Relaxed structures from a DFT study of Co on As's site in As2Se3 (P21/c)

They can include metastable forms and reference structures, such as a clean host or a free molecule. Learned potentials proposed many of the starting structures, and made any amorphous part.

A periodic cell (As47CoSe72, charge -3, atomic moments summing to 1.1 μB), relaxed in r2SCAN+rVV10:
120
Lattice="0.1042 9.9959 12.0943 -0.1042 9.9959 -12.0943 -12.9675 9.9959 -0.0064" pbc="T T T"
Se -2.517 12.017 -10.586
Se -6.454 15.924 -10.26
As -11.459 18.063 -9.261
As -3.933 13.005 -8.85
Se -4.616 10.882 -7.925
Se -0.196 10.879 -7.721
Se -12.789 16.996 -7.497
Se -8.415 17.03 -7.514
Se -6.741 13.813 -7.235
Se -2.4 13.716 -7.141
As -6.108 11.754 -6.203
As -10.37 21.8 -6.109
As -2.734 8.2 -5.934
As -1.776 11.717 -5.91
As -11.396 18.249 -5.917
As -6.994 18.238 -5.914
Se -2.078 6.158 -4.858
Se -10.681 16.205 -4.869
Se -6.309 16.204 -4.857
Se -2.19 16.22 -4.906
Se -4.625 12.947 -4.669
Se -8.896 13.003 -4.513
Se -8.98 23.022 -4.527
Se -4.283 9.042 -4.257
Se -0.642 12.944 -4.247
Se -12.907 19.082 -4.197
Se -8.518 19.096 -4.201
Se -4.222 19.181 -4.244
As -4.871 6.953 -3.205
As -0.491 6.953 -3.206
As -9.11 16.982 -3.202
As -4.718 17.052 -3.208
As -0.674 16.823 -3.134
As -5.754 11.865 -2.844
As -10.312 12.003 -2.801
As -10.487 22.019 -2.816
As -6.055 21.988 -2.814
Co -1.785 12.684 -2.103
Se -2.29 4.103 -1.789
Se -6.312 13.942 -1.75
Se -10.881 14.111 -1.769
Se -1.923 14.946 -1.778
Se -10.939 24.115 -1.764
Se -3.65 11.148 -1.736
Se -1.89 7.945 -1.475
Se -6.261 7.994 -1.489
Se -10.523 17.975 -1.473
Se -6.176 17.998 -1.471
Se -1.894 18.196 -1.484
Se -0.125 11.153 -1.251
Se -8.741 11.183 -1.161
Se -8.866 21.17 -1.18
Se -4.475 21.198 -1.153
Se -0.097 1.218 -1.118
As -3.2 12.957 -0.239
As -3.813 3.244 -0.084
As -7.971 13.202 -0.136
As -12.41 13.261 -0.055
As -12.526 23.081 -0.135
As -8.235 23.211 -0.119
As -0.638 16.731 0.045
As -4.853 6.778 0.106
As -0.488 6.759 0.138
As -9.126 16.745 0.134
As -4.737 16.788 0.126
As -9.228 26.754 0.131
Se -4.184 8.853 1.095
Se -12.746 18.821 1.131
Se -8.536 8.805 1.184
Se -8.473 18.794 1.188
Se -4.184 18.841 1.236
Se -12.937 28.843 1.239
Se -6.684 11.95 1.521
Se -11.052 12.026 1.55
Se -6.802 22.004 1.484
Se -2.19 11.709 1.648
Se -10.962 21.973 1.571
Se -2.034 5.959 1.847
Se -10.644 15.89 1.844
Se -6.291 15.893 1.814
Se -2.112 15.914 1.813
Se -10.742 25.928 1.839
As -6.937 8.042 2.834
As -2.625 8.098 2.804
As -11.26 18.002 2.859
As -6.915 17.978 2.857
As -2.581 18.025 2.869
As -3.683 12.88 3.152
As -8.11 12.982 3.214
As -12.39 22.994 3.209
As -8.229 23.002 3.198
As -12.511 12.962 3.305
Se -8.741 10.907 4.267
Se -4.379 10.857 4.285
Se -12.913 20.91 4.328
Se -8.746 20.898 4.265
Se -4.003 7.084 4.529
Se -12.716 17.02 4.541
Se -8.353 16.967 4.562
Se -4.018 16.97 4.575
Se -6.511 13.796 4.843
Se -10.904 13.824 4.901
Se -2.223 13.761 4.875
Se -10.853 23.832 4.909
As -5.912 11.766 5.951
As -1.503 11.756 5.999
As -10.24 21.789 5.989
As -2.555 8.329 6.148
As -6.981 18.198 6.177
As -11.378 18.313 6.18
Se -6.343 16.149 7.237
Se -10.744 16.226 7.238
Se -4.53 13 7.562
Se -0.168 13.066 7.593
Se 0.05 9.202 7.748
Se -8.489 19.062 7.887
As -9.161 16.955 8.886
As -1.546 11.997 9.298
Se -6.563 14.09 10.293
Se -10.521 17.993 10.631

A periodic cell (As47CoSe72, charge +1, atomic moments summing to 1 μB), relaxed in r2SCAN+rVV10:
120
Lattice="0.1042 9.9959 12.0943 -0.1042 9.9959 -12.0943 -12.9675 9.9959 -0.0064" pbc="T T T"
Se -2.463 11.998 -10.639
Se -6.442 15.897 -10.27
As -11.353 18.003 -9.25
As -3.885 12.987 -8.922
Se -4.506 10.853 -7.979
Se -0.144 10.878 -7.843
Se -12.763 16.981 -7.532
Se -8.438 16.981 -7.535
Se -6.643 13.782 -7.265
Se -2.358 13.729 -7.179
As -6.012 11.703 -6.266
As -1.757 11.638 -6.156
As -10.299 21.744 -6.196
As -2.708 8.189 -5.947
As -11.376 18.21 -5.927
As -7.043 18.202 -5.932
Se -2.08 6.154 -4.869
Se -10.723 16.162 -4.878
Se -6.388 16.156 -4.88
Se -2.043 16.163 -4.879
Se -4.535 12.918 -4.692
Se -8.858 12.934 -4.59
Se -8.905 22.964 -4.587
Se -0.488 12.88 -4.446
Se -4.257 9.061 -4.254
Se -12.901 19.061 -4.211
Se -8.552 19.058 -4.211
Se -4.227 19.066 -4.218
As -0.497 6.941 -3.211
As -4.837 6.959 -3.215
As -9.148 16.942 -3.214
As -4.811 16.947 -3.223
As -0.47 16.965 -3.217
As -10.278 11.938 -2.862
As -5.782 11.899 -2.895
As -5.977 21.942 -2.864
As -10.323 21.985 -2.866
Co -1.783 12.176 -2.699
Se -2.238 4.074 -1.867
Se -6.384 13.971 -1.862
Se -10.85 14.055 -1.851
Se -10.92 24.095 -1.855
Se -2.227 14.199 -1.76
Se -3.719 11.287 -1.596
Se -1.919 7.947 -1.495
Se -6.23 8.003 -1.495
Se -6.219 17.943 -1.491
Se -1.889 17.949 -1.482
Se -10.555 17.964 -1.497
Se -0.267 11.287 -1.326
Se -0.081 1.172 -1.19
Se -8.69 11.143 -1.216
Se -8.764 21.179 -1.204
Se -4.406 21.169 -1.193
As -3.754 3.232 -0.151
As -7.999 13.172 -0.177
As -8.084 23.227 -0.156
As -12.396 13.218 -0.148
As -3.662 13.23 -0.075
As -12.412 23.254 -0.132
As -0.516 6.748 0.113
As -4.84 6.762 0.098
As -9.168 16.733 0.106
As -4.829 16.722 0.114
As -0.472 16.754 0.129
As -9.158 26.734 0.112
Se -4.192 8.821 1.132
Se -12.847 18.823 1.114
Se -8.514 8.788 1.17
Se -8.493 18.779 1.15
Se -4.172 18.766 1.161
Se -12.818 28.8 1.18
Se -11.029 21.974 1.42
Se -6.692 21.987 1.435
Se -6.65 11.943 1.453
Se -11.026 11.998 1.481
Se -2.284 12.004 1.502
Se -2.035 5.922 1.838
Se -10.697 15.916 1.826
Se -6.348 15.871 1.826
Se -1.992 15.874 1.837
Se -10.673 25.882 1.832
As -6.936 8.009 2.834
As -2.615 8.051 2.815
As -11.264 18.048 2.8
As -6.936 17.988 2.827
As -2.6 17.987 2.831
As -12.438 12.994 3.214
As -8.059 12.984 3.166
As -3.746 13 3.219
As -12.409 22.993 3.186
As -8.108 22.991 3.156
Se -8.678 10.883 4.19
Se -4.329 10.87 4.193
Se -0.022 10.878 4.192
Se -8.67 20.869 4.166
Se -4.001 7.005 4.547
Se -12.661 17.021 4.53
Se -8.355 16.978 4.544
Se -4.005 16.965 4.552
Se -6.493 13.766 4.833
Se -10.817 23.772 4.837
Se -10.844 13.794 4.851
Se -2.183 13.784 4.875
As -5.851 11.72 5.906
As -1.526 11.727 5.919
As -10.171 21.724 5.899
As -11.262 18.228 6.145
As -6.955 18.201 6.144
As -2.605 8.216 6.158
Se -10.623 16.173 7.201
Se -6.298 16.16 7.208
Se -4.468 12.958 7.504
Se -0.131 12.96 7.512
Se -12.768 19.085 7.87
Se -8.457 19.062 7.865
As -9.05 16.951 8.874
As -1.545 11.95 9.234
Se -6.466 14.068 10.219
Se -10.444 17.975 10.604

A periodic cell (As23CoSe36, charge +2, atomic moments summing to 1.8 μB), relaxed in r2SCAN+rVV10 with forces of up to 0.19 eV/Å left:
60
Lattice="0 9.9959 0 0.1042 0 12.0943 12.9675 0 0.0064" pbc="T T T"
As 8.075 6.744 0.14
As 3.77 6.777 0.13
As 12.555 6.682 0.24
Se 8.786 8.802 1.127
Se 0.054 8.853 1.111
Se 4.429 8.838 1.15
Se 1.815 2.043 1.407
Se 6.263 2.022 1.419
Se 10.617 2.094 1.494
Se 6.557 5.94 1.857
Se 10.956 5.896 1.906
Se 2.261 6.009 1.892
As 10.339 8.04 2.831
As 5.982 8.064 2.842
As 1.673 8.153 2.824
As 4.842 3.026 3.146
As 0.445 3.048 3.19
As 9.114 3.053 3.21
Se 8.523 0.887 4.101
Se 4.257 0.909 4.158
Se 12.845 0.905 4.168
Se 0.298 7.087 4.546
Se 4.566 7.05 4.553
Se 8.95 7.002 4.563
Se 2.075 3.801 4.818
Se 6.412 3.792 4.817
Se 10.638 3.755 4.947
As 7.038 1.706 5.834
As 11.231 1.605 5.853
As 2.732 1.75 5.864
As 10.403 8.146 6.17
As 5.986 8.217 6.177
As 1.694 8.272 6.184
Se 11.077 6.091 7.232
Se 2.347 6.19 7.183
Se 6.647 6.156 7.207
Se 8.507 2.923 7.438
Se 4.145 2.923 7.498
Se 12.594 2.703 7.59
Se 8.869 9.019 7.869
Se 0.16 9.071 7.929
Se 4.511 9.072 7.917
As 12.706 6.881 8.842
As 8.205 6.932 8.882
As 3.89 6.954 8.896
As 7.198 1.909 9.199
As 2.709 1.971 9.222
Co 11.146 2.296 9.323
Se 6.598 3.993 10.201
Se 2.084 4.094 10.198
Se 10.755 4.348 10.321
Se 9.258 1.329 10.507
Se 11.143 7.592 10.616
Se 2.466 7.974 10.6
Se 6.828 7.98 10.605
Se 12.67 1.321 10.714
Se 4.266 1.185 10.888
As 4.993 3.234 11.893
As 0.563 3.276 11.898
As 9.345 3.29 12.002

A periodic cell (As23CoSe36, charge -1, atomic moments summing to 2.7 μB), relaxed in r2SCAN+rVV10 with forces of up to 0.20 eV/Å left:
60
Lattice="0 9.9959 0 0.1042 0 12.0943 12.9675 0 0.0064" pbc="T T T"
As 8.105 6.791 0.149
As 12.369 6.762 0.143
As 3.75 6.748 0.166
Se 0.101 8.82 1.189
Se 4.403 8.807 1.2
Se 8.733 8.866 1.161
Se 6.211 1.967 1.496
Se 1.969 1.993 1.556
Se 10.623 1.989 1.554
Se 2.224 5.914 1.872
Se 6.592 5.933 1.867
Se 10.839 5.983 1.877
As 1.627 8.035 2.881
As 5.975 8.04 2.87
As 10.296 8.114 2.863
As 0.544 3.001 3.246
As 4.766 3.003 3.197
As 9.143 2.998 3.194
Se 8.469 0.887 4.178
Se 4.214 0.901 4.255
Se 12.911 0.906 4.278
Se 0.233 7.005 4.601
Se 4.582 7.009 4.591
Se 8.907 7.045 4.578
Se 6.338 3.824 4.85
Se 10.653 3.744 4.907
Se 2.139 3.829 4.881
As 6.98 1.769 5.885
As 11.314 1.7 6.002
As 2.704 1.795 5.982
As 1.627 8.22 6.218
As 5.978 8.217 6.207
As 10.331 8.222 6.191
Se 2.295 6.163 7.263
Se 6.653 6.17 7.252
Se 10.946 6.164 7.263
Se 8.443 2.99 7.438
Se 12.609 2.852 7.604
Se 4.141 2.978 7.578
Se 0.124 9.092 7.923
Se 4.471 9.074 7.92
Se 8.777 9.09 7.869
As 3.863 6.955 8.922
As 8.214 6.988 8.92
As 12.509 6.966 8.938
As 7.248 1.931 9.23
As 2.678 2.001 9.294
Co 11.392 2.322 9.605
Se 6.634 3.99 10.312
Se 2.17 4.107 10.327
Se 9.295 1.298 10.493
Se 10.795 4.417 10.523
Se 2.467 7.975 10.645
Se 6.798 7.994 10.635
Se 11.141 8.062 10.639
Se 4.28 1.162 10.918
Se 12.981 1.173 10.916
As 4.981 3.191 11.948
As 0.631 3.153 12.022
As 9.374 3.209 12.011

A periodic cell (As47CoSe72, charge -1, atomic moments summing to 2.7 μB), relaxed in r2SCAN+rVV10:
120
Lattice="0.1042 9.9959 12.0943 -0.1042 9.9959 -12.0943 -12.9675 9.9959 -0.0064" pbc="T T T"
Se -2.484 12.031 -10.649
Se -6.427 15.921 -10.256
As -11.386 18.019 -9.261
As -3.912 13.027 -8.928
Se -4.558 10.899 -7.984
Se -0.148 10.882 -7.898
Se -12.775 17 -7.522
Se -8.43 17.015 -7.528
Se -6.675 13.813 -7.272
Se -2.344 13.746 -7.247
As -6.038 11.75 -6.248
As -10.33 21.757 -6.183
As -1.71 11.7 -6.136
As -2.705 8.237 -5.935
As -11.387 18.249 -5.928
As -7.031 18.237 -5.925
Se -2.087 6.188 -4.862
Se -10.72 16.197 -4.876
Se -6.379 16.191 -4.866
Se -2.096 16.182 -4.87
Se -4.556 12.96 -4.708
Se -0.426 12.881 -4.552
Se -8.854 12.955 -4.572
Se -8.939 22.97 -4.581
Se -4.244 9.09 -4.236
Se -12.892 19.086 -4.201
Se -8.542 19.086 -4.202
Se -4.23 19.111 -4.217
As -4.833 6.987 -3.209
As -0.491 6.963 -3.207
As -9.143 16.969 -3.211
As -4.795 16.992 -3.206
As -0.539 16.993 -3.194
As -5.756 11.932 -2.889
As -10.276 11.961 -2.852
As -10.393 21.979 -2.853
As -6.011 21.976 -2.857
Co -1.61 12.349 -2.544
Se -2.264 4.097 -1.863
Se -10.86 14.082 -1.862
Se -6.403 14.006 -1.837
Se -10.912 24.089 -1.829
Se -3.714 11.304 -1.628
Se -2.229 14.435 -1.578
Se -6.238 8.006 -1.487
Se -1.894 7.966 -1.475
Se -10.547 17.971 -1.478
Se -6.216 17.979 -1.475
Se -1.896 18.089 -1.479
Se -0.075 1.207 -1.178
Se -8.69 11.163 -1.215
Se -0.084 11.168 -1.192
Se -8.772 21.185 -1.214
Se -4.425 21.2 -1.199
As -8.002 13.193 -0.165
As -8.145 23.233 -0.154
As -3.782 3.259 -0.143
As -3.653 13.231 -0.116
As -12.384 13.254 -0.137
As -12.419 23.151 -0.107
As -0.504 6.75 0.129
As -4.833 6.779 0.101
As -9.147 16.737 0.117
As -4.799 16.764 0.123
As -0.558 16.751 0.097
As -9.169 26.726 0.123
Se -4.185 8.845 1.126
Se -8.531 8.791 1.172
Se -12.804 18.801 1.164
Se -8.513 18.792 1.173
Se -4.2 18.823 1.19
Se -12.857 28.797 1.178
Se -11 12.017 1.45
Se -6.734 22.011 1.444
Se -6.676 11.937 1.46
Se -2.279 11.981 1.505
Se -10.949 21.985 1.516
Se -10.652 15.885 1.84
Se -6.319 15.9 1.834
Se -2.05 15.932 1.847
Se -10.688 25.893 1.839
Se -2.035 5.938 1.85
As -6.936 8.036 2.831
As -2.622 8.071 2.817
As -11.262 17.999 2.844
As -6.937 18.006 2.836
As -2.605 18.05 2.848
As -12.421 12.991 3.202
As -8.08 12.976 3.176
As -3.738 12.984 3.187
As -12.373 22.994 3.201
As -8.158 23.012 3.161
Se -8.691 10.879 4.202
Se -4.357 10.884 4.209
Se -0.013 10.892 4.231
Se -8.695 20.89 4.189
Se -4.017 7.042 4.549
Se -12.677 16.991 4.565
Se -8.338 16.988 4.564
Se -4.005 17.01 4.57
Se -10.813 13.8 4.822
Se -6.507 13.785 4.834
Se -2.191 13.79 4.869
Se -10.823 23.789 4.892
As -5.881 11.745 5.916
As -1.54 11.745 5.931
As -10.177 21.738 5.934
As -2.615 8.246 6.162
As -11.271 18.21 6.162
As -6.95 18.227 6.16
Se -10.654 16.159 7.235
Se -6.298 16.181 7.221
Se -4.489 12.982 7.512
Se -0.145 12.982 7.525
Se -12.77 19.09 7.879
Se -8.462 19.062 7.884
As -9.064 16.945 8.884
As -1.551 11.975 9.252
Se -6.508 14.092 10.23
Se -10.454 17.967 10.617

A periodic cell (As23CoSe36, charge +1, atomic moments summing to 1 μB), relaxed in r2SCAN+rVV10 with forces of up to 0.16 eV/Å left:
60
Lattice="0 9.9959 0 0.1042 0 12.0943 12.9675 0 0.0064" pbc="T T T"
As 3.781 6.804 0.086
As 8.116 6.802 0.082
As 12.39 6.812 0.104
Se 8.77 8.846 1.126
Se 0.042 8.791 1.247
Se 4.443 8.838 1.152
Se 6.3 2.074 1.426
Se 2.094 1.658 1.643
Se 10.586 1.97 1.582
Se 2.292 5.917 1.804
Se 6.587 5.927 1.783
Se 10.882 5.893 1.807
As 6.005 8.026 2.814
As 10.289 8.002 2.833
As 1.67 7.998 2.854
As 0.531 2.818 3.175
As 9.097 3.032 3.218
As 4.908 3.073 3.184
Se 8.464 0.86 4.096
Se 4.331 0.938 4.193
Se 12.902 0.759 4.26
Se 4.602 7.001 4.532
Se 8.895 6.953 4.541
Se 0.281 6.962 4.558
Se 2.08 3.761 4.779
Se 10.697 3.685 4.889
Se 6.458 3.796 4.888
As 7.028 1.656 5.831
As 11.249 1.563 5.88
As 2.764 1.758 5.897
As 10.339 8.147 6.135
As 1.652 8.236 6.147
As 5.998 8.217 6.137
Se 10.978 6.116 7.235
Se 2.337 6.2 7.192
Se 6.643 6.195 7.236
Se 4.17 2.959 7.509
Se 8.546 2.999 7.472
Se 12.453 2.651 7.637
Se 4.484 9.115 7.833
Se 8.828 9.085 7.823
Se 0.128 9.071 7.859
Co 10.49 2.676 8.859
As 3.891 7.013 8.861
As 8.217 7.013 8.885
As 12.54 6.967 8.885
As 2.731 2.028 9.257
As 7.144 2.042 9.257
Se 2.21 4.267 10.043
Se 6.605 4.141 10.252
Se 9.266 1.449 10.455
Se 11.364 4.052 10.49
Se 2.478 8.033 10.581
Se 6.834 8.059 10.595
Se 11.153 8.051 10.59
Se 4.381 1.277 10.867
As 0.582 3.814 11.754
Se 0.73 1.451 11.878
As 5.014 3.31 11.932
As 9.58 3.302 12.055

A periodic cell (As23CoSe36, charge +2, net moment 2 μB), relaxed in HSE06:
60
Lattice="0 9.9959 0 0.1042 0 12.0943 12.9675 0 0.0064" pbc="T T T"
As 3.806 6.81 0.099
As 8.131 6.824 0.112
As 12.414 6.824 0.104
Se 0.091 8.796 1.229
Se 4.436 8.842 1.162
Se 8.8 8.842 1.175
Se 6.288 2.154 1.452
Se 2.028 1.807 1.582
Se 10.555 2.071 1.566
Se 2.287 5.938 1.777
Se 10.915 5.934 1.798
Se 6.597 5.986 1.797
As 1.713 8.015 2.821
As 10.355 8.026 2.827
As 6 8.068 2.817
As 0.483 2.86 3.163
As 4.929 3.124 3.225
As 9.13 3.129 3.243
Se 8.395 0.976 4.031
Se 12.874 0.726 4.088
Se 4.426 0.992 4.229
Se 4.636 7.047 4.549
Se 0.334 7.014 4.552
Se 8.986 7.01 4.564
Se 2.033 3.708 4.793
Se 6.471 3.877 4.91
Se 10.752 3.607 4.98
As 11.144 1.346 5.629
As 7.021 1.742 5.836
As 2.794 1.724 5.874
As 1.75 8.234 6.092
As 10.393 8.159 6.167
As 6.011 8.252 6.157
Se 2.339 6.227 7.198
Se 6.692 6.248 7.244
Se 11.062 6.165 7.281
Se 4.105 2.944 7.514
Se 8.478 3.041 7.511
Se 12.43 1.923 7.581
Se 4.488 9.102 7.843
Se 8.872 9.096 7.816
Se 0.32 9.086 7.919
Co 10.469 2.268 8.888
As 3.913 7.008 8.86
As 8.24 7.046 8.9
As 12.551 7.017 8.944
As 2.703 2.027 9.279
As 7.104 2.044 9.275
Se 2.085 4.251 9.973
Se 6.606 4.138 10.276
Se 11.274 4.052 10.426
Se 9.049 1.314 10.649
Se 2.528 8.011 10.582
Se 6.86 8.051 10.611
Se 11.171 8.085 10.617
Se 4.336 1.336 10.905
As 0.47 3.823 11.68
Se 0.667 1.469 11.87
As 5.01 3.364 11.945
As 9.501 3.31 11.989

A periodic cell (As23CoSe36, charge +1, net moment 1 μB), relaxed in HSE06:
60
Lattice="0 9.9959 0 0.1042 0 12.0943 12.9675 0 0.0064" pbc="T T T"
As 3.748 6.769 0.147
As 12.513 6.684 0.247
As 8.053 6.764 0.156
Se 0.038 8.83 1.14
Se 4.395 8.818 1.169
Se 8.745 8.807 1.156
Se 1.865 2.018 1.48
Se 6.25 2.004 1.469
Se 10.623 2.109 1.511
Se 10.92 5.941 1.912
Se 2.222 6.009 1.877
Se 6.533 5.96 1.851
As 1.639 8.129 2.834
As 5.942 8.055 2.848
As 10.306 8.064 2.843
As 0.509 3.022 3.238
As 4.84 3.014 3.175
As 9.183 3.021 3.244
Se 4.264 0.923 4.198
Se 8.537 0.902 4.155
Se 12.905 0.91 4.232
Se 8.947 7.025 4.577
Se 0.286 7.084 4.56
Se 4.558 7.051 4.564
Se 2.128 3.79 4.85
Se 6.404 3.793 4.82
Se 10.696 3.724 4.973
As 7.023 1.736 5.846
As 11.314 1.618 5.931
As 2.771 1.764 5.914
As 1.667 8.243 6.203
As 5.954 8.213 6.188
As 10.359 8.169 6.195
Se 11.009 6.121 7.247
Se 2.314 6.177 7.205
Se 6.616 6.176 7.223
Se 8.443 2.953 7.418
Se 4.192 2.951 7.508
Se 12.663 2.718 7.61
Se 0.136 9.025 7.93
Se 4.461 9.045 7.905
Se 8.805 9.024 7.862
As 12.653 6.858 8.843
As 3.859 6.941 8.892
As 8.17 6.952 8.885
As 2.805 1.953 9.234
As 7.229 1.96 9.221
Co 11.267 2.357 9.509
Se 2.206 4.036 10.269
Se 6.61 3.999 10.278
Se 10.606 4.453 10.405
Se 9.25 1.397 10.554
Se 11.14 7.625 10.622
Se 2.469 7.947 10.61
Se 6.811 7.968 10.62
Se 12.958 1.24 10.719
Se 4.356 1.162 10.89
As 0.64 3.207 11.929
As 5.004 3.191 11.932
As 9.287 3.316 12.059

A periodic cell (As23CoSe36, net moment 2 μB), relaxed in HSE06:
60
Lattice="0 9.9959 0 0.1042 0 12.0943 12.9675 0 0.0064" pbc="T T T"
As 3.754 6.739 0.146
As 8.102 6.802 0.142
As 12.361 6.797 0.122
Se 0.059 8.844 1.157
Se 4.4 8.783 1.18
Se 8.715 8.862 1.162
Se 1.901 2.011 1.501
Se 6.24 1.978 1.493
Se 10.644 2.04 1.523
Se 2.193 5.95 1.825
Se 6.588 5.949 1.836
Se 10.844 6.005 1.839
As 5.968 8.03 2.843
As 1.627 8.057 2.82
As 10.29 8.111 2.832
As 0.52 3.004 3.231
As 4.821 2.996 3.187
As 9.226 3.016 3.222
Se 4.247 0.907 4.217
Se 8.559 0.917 4.169
Se 12.915 0.901 4.239
Se 0.258 7.038 4.548
Se 4.594 7.01 4.564
Se 8.936 7.047 4.555
Se 6.389 3.793 4.827
Se 2.119 3.781 4.866
Se 10.728 3.739 4.951
As 7.043 1.749 5.855
As 2.751 1.755 5.934
As 11.349 1.651 5.956
As 1.661 8.199 6.174
As 5.983 8.192 6.179
As 10.322 8.211 6.177
Se 2.281 6.158 7.234
Se 6.665 6.17 7.235
Se 10.95 6.186 7.261
Se 8.453 2.955 7.438
Se 4.177 2.932 7.528
Se 12.688 2.732 7.612
Se 8.765 9.062 7.845
Se 4.464 9.006 7.882
Se 0.158 9.051 7.875
As 3.86 6.913 8.885
As 8.214 6.976 8.899
As 12.507 6.984 8.919
As 7.243 1.902 9.217
As 2.789 1.937 9.254
Co 11.286 2.358 9.556
Se 2.235 4.036 10.28
Se 6.63 3.951 10.285
Se 10.717 4.435 10.536
Se 9.212 1.266 10.559
Se 2.498 7.933 10.609
Se 6.807 7.965 10.613
Se 11.148 8.063 10.61
Se 12.986 1.234 10.78
Se 4.357 1.145 10.898
As 0.664 3.213 11.946
As 5.021 3.17 11.936
As 9.324 3.223 12.007

A periodic cell (As23CoSe36, charge -1, net moment 3 μB), relaxed in HSE06 with forces of up to 0.11 eV/Å left:
60
Lattice="0 9.9959 0 0.1042 0 12.0943 12.9675 0 0.0064" pbc="T T T"
As 8.113 6.794 0.139
As 12.362 6.773 0.142
As 3.745 6.735 0.165
Se 8.722 8.86 1.147
Se 0.087 8.815 1.189
Se 4.388 8.787 1.184
Se 1.994 1.992 1.544
Se 6.214 1.98 1.48
Se 10.63 2.005 1.525
Se 6.595 5.966 1.841
Se 2.213 5.923 1.852
Se 10.827 6.003 1.853
As 5.965 8.05 2.841
As 10.286 8.119 2.831
As 1.611 8.024 2.856
As 0.589 2.996 3.222
As 4.775 2.994 3.17
As 9.158 3.004 3.16
Se 8.484 0.914 4.138
Se 4.231 0.912 4.229
Se 12.943 0.916 4.238
Se 0.235 7.019 4.582
Se 4.602 7.025 4.566
Se 8.915 7.081 4.551
Se 2.18 3.814 4.842
Se 6.34 3.806 4.813
Se 10.676 3.745 4.853
As 6.988 1.762 5.832
As 11.351 1.715 5.92
As 2.719 1.788 5.94
As 1.627 8.199 6.197
As 5.979 8.203 6.193
As 10.313 8.226 6.181
Se 2.273 6.16 7.25
Se 6.662 6.177 7.237
Se 10.926 6.183 7.239
Se 8.438 2.952 7.384
Se 12.678 2.868 7.482
Se 4.134 2.933 7.555
Se 0.122 9.036 7.894
Se 4.456 9.003 7.895
Se 8.761 9.063 7.855
As 3.847 6.91 8.901
As 8.217 6.973 8.902
As 12.476 6.954 8.919
As 7.302 1.898 9.205
As 2.702 1.961 9.273
Co 11.476 2.347 9.532
Se 6.653 3.934 10.275
Se 2.187 4.047 10.312
Se 9.311 1.298 10.477
Se 10.881 4.438 10.589
Se 2.484 7.926 10.628
Se 6.807 7.953 10.616
Se 11.149 8.048 10.628
Se 4.315 1.152 10.878
Se 13.002 1.152 10.944
As 5.014 3.166 11.909
As 0.661 3.133 12.009
As 9.408 3.213 11.965

A periodic cell (As23CoSe36, charge -2, net moment 2 μB), relaxed in HSE06:
60
Lattice="0 9.9959 0 0.1042 0 12.0943 12.9675 0 0.0064" pbc="T T T"
As 12.296 6.734 0.109
As 8.099 6.774 0.139
As 3.703 6.688 0.168
Se 8.689 8.854 1.143
Se 4.355 8.746 1.18
Se 0.042 8.804 1.169
Se 6.231 1.933 1.459
Se 2.012 1.957 1.5
Se 10.659 1.981 1.533
Se 2.159 5.9 1.85
Se 6.581 5.933 1.841
Se 10.777 5.992 1.846
As 1.548 8.015 2.845
As 5.935 8.017 2.837
As 10.261 8.117 2.826
As 4.784 2.92 3.168
As 0.621 2.954 3.174
As 9.207 2.966 3.187
Se 8.524 0.885 4.186
Se 12.985 0.889 4.222
Se 4.237 0.857 4.254
Se 0.181 6.995 4.577
Se 4.582 6.982 4.568
Se 8.894 7.072 4.554
Se 2.216 3.782 4.797
Se 6.349 3.756 4.813
Se 10.729 3.714 4.874
As 7.008 1.735 5.87
As 2.686 1.77 5.944
As 11.478 1.726 5.994
As 1.58 8.163 6.195
As 5.945 8.165 6.203
As 10.286 8.227 6.186
Se 6.648 6.135 7.237
Se 10.884 6.17 7.233
Se 2.198 6.113 7.257
Se 8.463 2.917 7.42
Se 12.801 2.919 7.507
Se 4.108 2.896 7.553
Se 4.406 8.95 7.897
Se 0.095 9.023 7.898
Se 8.733 9.048 7.867
As 3.793 6.845 8.897
As 8.196 6.948 8.904
As 12.418 6.938 8.926
As 7.329 1.881 9.258
As 2.646 1.956 9.278
Co 11.417 2.224 9.365
Se 6.625 3.925 10.295
Se 2.186 4.055 10.29
Se 9.378 1.376 10.501
Se 11.027 4.386 10.598
Se 2.45 7.886 10.627
Se 6.783 7.928 10.616
Se 11.099 8.057 10.621
Se 4.287 1.129 10.864
Se 12.967 1.124 10.898
As 4.991 3.129 11.915
As 0.608 3.07 11.961
As 9.489 3.295 11.983

A periodic cell (As23CoSe36, charge -3, net moment 1 μB), relaxed in HSE06 with forces of up to 0.11 eV/Å left:
60
Lattice="0 9.9959 0 0.1042 0 12.0943 12.9675 0 0.0064" pbc="T T T"
As 3.744 6.758 0.142
As 8.177 6.825 0.101
As 12.308 6.766 0.059
Se 8.727 8.894 1.143
Se 4.431 8.791 1.184
Se 0.062 8.861 1.203
Se 1.959 2.025 1.647
Se 6.15 1.97 1.555
Se 10.737 1.739 1.681
Se 2.217 5.946 1.822
Se 6.641 5.948 1.787
Se 10.78 6.006 1.789
As 1.562 8.043 2.84
As 6.017 8.018 2.821
As 10.307 8.121 2.81
As 9.232 2.862 3.183
As 4.705 2.981 3.233
As 0.502 2.957 3.313
Se 8.432 0.838 4.225
Se 4.143 0.921 4.326
Se 12.951 0.898 4.438
Se 0.201 6.996 4.548
Se 4.635 7.007 4.543
Se 8.932 7.068 4.518
Se 6.324 3.786 4.837
Se 10.651 3.652 4.939
Se 2.075 3.842 4.929
As 6.944 1.754 5.893
As 2.648 1.836 6.046
As 10.368 8.264 6.128
As 11.362 1.694 6.174
As 6.006 8.183 6.18
As 1.532 8.262 6.181
Se 2.229 6.202 7.249
Se 6.699 6.166 7.236
Se 10.832 6.188 7.202
Se 8.389 2.919 7.45
Se 4.08 2.998 7.63
Se 12.974 9.154 7.726
Se 12.447 2.972 7.803
Se 8.776 9.096 7.781
Se 4.476 9.015 7.862
As 3.815 6.928 8.869
As 8.276 7.016 8.869
As 12.359 6.797 8.956
As 7.28 1.844 9.282
As 2.59 2.035 9.342
Co 11.285 2.668 9.973
Se 11.172 4.959 10.332
Se 9.34 1.153 10.395
Se 6.685 3.884 10.392
Se 2.182 4.115 10.42
Se 2.472 7.95 10.613
Se 6.843 7.98 10.584
Se 11.187 8.175 10.593
Se 4.221 1.161 10.923
Se 12.992 1.194 10.92
As 9.878 2.96 11.876
As 4.98 3.157 11.951
As 0.605 3.109 12.052
